Simulation summary

Q: What does r2SCAN+D3(BJ)-ATM give for In3GaSe4 [Cm] ([010] axis strained by +3.6%, remaining dimensions unchanged)?
A: The total energy per atom referenced to zero strain is 8.155 meV/atom and the uniaxial stress (+ tensile, − compressive) is 2.451 GPa.

Task: estimate the PBE+D3(BJ) result for 1T-PtSe2 [P-3m1] (at 0.5 GPa).
Answer: electronic DOS in a window of about ±0.2 eV centered on the Fermi energy 0.251 states/eV per atom

Q: What does PBE give for CsRbTeI6 [F-43m] (+3% uniaxial strain along [001]) (remark: doubtful)?
A: The directionally averaged hole effective mass (harmonic mean) is 0.902 mₑ.

Q: What does r2SCAN give for Cd4ZnSe5 [I-4m2] (+0.8% uniaxial strain along [001])?
A: The me* is 0.10 mₑ.

Q: What does PBEsol+D3(BJ) give for Na4SnO3 [Cc] (biaxially strained by -1.6% in the (100) plane)?
A: The volume per atom is 15.6 Å3/atom.

Task: estimate the r2SCAN result for Cu2ZnSnS3Se [P1] (+2.4% [010] uniaxial strain).
Answer: volume per atom 20.7 Å3/atom

Q: What does PBE give for Cd6HgTe7 [R3m] (+3% [0001] uniaxial strain)?
A: The volume per atom is 37.0 Å3/atom.

Q: What does PBE give for Ti4NbN5 [C2/m] (+2% uniaxial strain along [100])?
A: The volume per atom is 9.9 Å3/atom.

Task: estimate the PET-OMat-S (machine-learned potential) result for MoZr2N3 [P-3m1].
Answer: heat of formation -1.27 eV/atom

Q: What does PBEsol give for SrAl2PbO6 [P4/mmm] (at 12 GPa)?
A: The lattice parameter along the a axis is 3.703 angstrom, the c is 7.335 angstrom, the density is 7.345 g/cm3, the avg. NN distance rNN is 1.991 angstrom, the minimum first-shell distance around Pb is 2.554 angstrom and the longest Pb–X distance (X = first-shell neighbor) is 2.618 angstrom.

Q: What does r2SCAN give for Pt2Ni2SiGe3 [Pm] (biaxially strained by -1.5% in the (010) plane)?
A: The volume per atom is 14.5 Å3/atom.

Q: What does PBEsol give for KFeS2 [C2/c]?
A: The volume per atom is 22.8 Å3/atom.
As measured, KFeS2 (C2/c) has a volume of 24.80 Å³/atom (diffraction).

Task: estimate the PBE result for TeSbBr [P-6m2] (remark: doubtful: it includes the strain energy of another functional's geometry).
Answer: heat of formation 0.10 eV/atom

Q: What does PBE give for LaYAl2O6 [P-3m1]?
A: The directionally averaged hole effective mass (harmonic mean) is 1.742 mₑ.

Task: estimate the WC result for InPO4 [P3121].
Answer: me* 0.54 mₑ

Task: estimate the PBE result for WRuIr2O8 [Cmmm] (biaxially strained by -3% in the (100) plane).
Answer: lattice parameter along the a axis 6.614 angstrom, b lattice parameter 6.442 angstrom, c 6.004 angstrom, density 10.35 g/cm3, avg. NN distance rNN 1.942 angstrom and minimum first-shell distance around Ir 1.943 angstrom

Task: estimate the PBEsol result for PbZrO3 [Pnma] (+2% [010] uniaxial strain).
Answer: total energy per atom referenced to zero strain 2.921 meV/atom and uniaxial stress (+ tensile, − compressive) 3.535 GPa

Task: estimate the PBE result for VMoP2 [P3m1].
Answer: heat of formation -0.75 eV/atom

Task: estimate the rSCAN result for Ba2ScNbO6 [Pmm2].
Answer: volume per atom 14.1 Å3/atom

Q: What does r2SCAN+rVV10 give for Ga2NP [Amm2]?
A: The calculated electronic band gap is 0.00 eV.

Task: estimate the PBE+U result for Li5VO4F [Cm].
Answer: calculated k-mesh bandgap (can be wider than the actual bandgap, values under 0.1 eV given as 0) 1.95 eV

Task: estimate the LDA result for Ti3Ni2Al4 [C222].
Answer: volume per atom 14.2 Å3/atom

Task: estimate the PBEsol result for InVO3 [R3c] (-2.4% uniaxial strain along [0001]).
Answer: volume per atom 10.9 Å3/atom

Q: What does GFN1-xTB (tight binding) give for W2Mo2S7Te [P3m1]?
A: The elastic stiffness coefficient c13 is 16.37 GPa, the elastic stiffness coefficient c33 is 103.4 GPa, the elastic stiffness coefficient c44 is 12.37 GPa and the VRH Poisson's ratio is 0.261.

Task: estimate the PBEsol result for rock-salt AgF [Fm-3m] (+0.5% biaxial strain in the (110) plane).
Answer: mean Fermi speed 2.148 10⁵ m/s, total energy per atom referenced to zero strain -0.052 meV/atom and ⟨σ∥⟩ (tension positive) -0.114 GPa

Task: estimate the r2SCAN result for NbAl2 [Fm-3m] (remark: doubtful).
Answer: electronic DOS in a window of about ±0.2 eV centered on the Fermi energy 0.984 states/eV per atom and mean Fermi speed 4.142 10⁵ m/s

Task: estimate the MACE-MPA-0 (machine-learned potential) result for SnSi3Ge4 [P-43m] (+1% biaxial strain in the (001) plane).
Answer: min. optical phonon freq. at Γ (imag. as negative) 79.41 cm⁻¹

Task: estimate the PBE+U result for Na3Fe2O4 [Cmcm].
Answer: volume per atom 14.4 Å3/atom

Q: What does MACE-MPA-0 (machine-learned potential) give for Zn2HfSnO6 [R3] (+1.6% biaxial strain in the (11-20) plane, other dimensions held)?
A: The total energy per atom referenced to zero strain is 6.084 meV/atom and the ⟨σ∥⟩ (tension positive) is 5.139 GPa.

Q: What does PBEsol give for Sc2InGa3N6 [Pm] ((010) in-plane biaxial strain of +1.5%, no out-of-plane cell relaxation)?
A: The calculated Eg (direct) is 0.768 eV.

Q: What does PET-OMat-S (machine-learned potential) give for InGaSb2 [P3m1]?
A: The volume per atom is 33.4 Å3/atom.

Task: estimate the PET-MAD-S 1.6 (machine-learned potential) result for TaNbRu6 [P4/mmm].
Answer: heat of formation -0.17 eV/atom